* RbCuScF6 (P312): rev-vdW-DF2 DOS spin polarization near E_F -100 %, largest local spin magnetic moment μ_spin 0.741 Bohr magnetons
* MgHg2Be2Te5 (magnesium mercury beryllium telluride) (#119): PET-OMat-S (machine-learned potential) volume per atom 30.2 Å^3/atom
* AuI (gold iodide) (#63): r2SCAN+D3(BJ) bulk modulus 14 GPa [experimental value: AuI (P42/ncm): bulk modulus = 18.1 GPa (295 K, synchrotron powder XRD in a diamond-anvil cell to 3.3 GPa)]
* Ga5InP2Sb4 (#156), -0.75% biaxial strain parallel to (0001): r2SCAN strain-induced change in total energy 1.337 meV/atom, ⟨σ_∥⟩ (tension positive) -1.015 GPa
* CaScSeS (R3m): MS2 (remark: doubtful: it includes the strain energy of another functional's geometry) E_form -1.99 eV/atom
* SbB3P3As (#8): HLE17 mean density of states in a window of roughly ±0.2 eV centred on E_F 0.153 states/eV per atom
* C3H5ClN2S (#14): MACE-MPA-0+D3(BJ) (machine-learned potential) (remark: doubtful: it relaxed to a cell whose proportions differ from the given one's by over 8%) E_form -0.18 eV/atom
* Sr2CaMgCl8 (strontium calcium magnesium chloride) (#65): PBEsol effective mass of electrons 0.52 m_0
* TiNiCu2 (P21/m), -0.5% biaxial strain in the (001) plane: HSE06 theoretical energy gap 0.00 eV
* TaNbCo2Si4 (tantalum niobium cobalt silicide) (#115): HSE06 (remark: doubtful: it includes the strain energy of another functional's geometry) E_form -0.13 eV/atom
* CaNiO2 (calcium nickel oxide) (#123): PBEsol+DMFT largest lasting magnetic moment of any d shell in the paramagnetic regime 1.914 Bohr magnetons, largest instantaneous d-shell magnetic moment 1.938 Bohr magnetons
* C20H13Br2Sb (P-1): rVV10 (remark: doubtful: it relaxed to a cell whose proportions differ from the given one's by over 8%) volume per atom 11.8 Å^3/atom
* Ge8S5SeTe2 (#10): r2SCAN volume per atom 22.0 Å^3/atom
* Sc2GeTe4 (#227): PBEsol E_form -0.82 eV/atom
* SrO2 (strontium oxide) (#62), +1.6% biaxial strain parallel to (001): r2SCAN volume per atom 17.5 Å^3/atom [experimental value: unstrained SrO2 (I4/mmm): volume = 13.76 Å³/atom (diffraction)]
* C6H12Cl2HgN4Te3 (#2): rVV10 harmonic mean of the directional hole effective masses 3.079 m_0
* Ta2Al3 intermetallic (#63), under 20 GPa: r2SCAN mean density of states in a window of roughly ±0.2 eV centred on E_F 0.509 states/eV per atom
* Ir3PtMn intermetallic (#160), under 2.5 GPa: PBEsol magnetization M 0.17 μ_B/atom
* Fe3AlN4 (iron aluminum nitride) (#160), +2.4% biaxial strain parallel to (0001): PBEsol magnetization M 0.00 μ_B/atom
* TaPt2Ni (I4/mmm), +1% uniaxial strain along [001]: EAM (force field) (remark: doubtful: it relaxed to a cell whose proportions differ from the given one's by over 8%) volume per atom 14.5 Å^3/atom
* AlIn5P3Sb3 (#38): r2SCAN mean density of states in a window of roughly ±0.4 eV centred on E_F 0.340 states/eV per atom
* LuNb2Al4 intermetallic (#139): HSE06 volume per atom 18.2 Å^3/atom
* NbTiSe4 (Cmmm): LDA volume per atom 22.3 Å^3/atom
* NbRu5Al4 intermetallic (#123): r2SCAN mean density of states in a window of roughly ±0.2 eV centred on E_F 0.571 states/eV per atom
* Re2Ta2Se5Te3 (#156): LDA magnetization M 0.00 μ_B/atom
* AlInPAs (#156): r2SCAN elastic modulus C13 36.10 GPa, elastic modulus C33 152.6 GPa, elastic modulus C44 30.98 GPa, Voigt-Reuss-Hill Poisson ratio ν_VRH 0.275, empirically predicted hardness H_V 5.715 GPa, v_L (polycrystal) 5.357 km s⁻¹
* ZnTiN2 (P3m1): PET-OMat-S (machine-learned potential) volume per atom 10.9 Å^3/atom
* Hf2ZrW3N6 (P-62m): MS-B86bl volume per atom 11.0 Å^3/atom
* ZrPdAuIn intermetallic (#216): PBEsol volume per atom 18.2 Å^3/atom
* ordered Hf2Te0.5S0.5 (#187), P-6m2 atomic arrangement with 50% mixed pairs: PET-OMAD-S (machine-learned potential) Θ_D (elastic) 284.5 K
* RuAg intermetallic (#221): optB88-vdW volume per atom 15.8 Å^3/atom
* HfPtCuIn intermetallic (#93): LDA (remark: doubtful: it includes the strain energy of another functional's geometry) E_form -0.44 eV/atom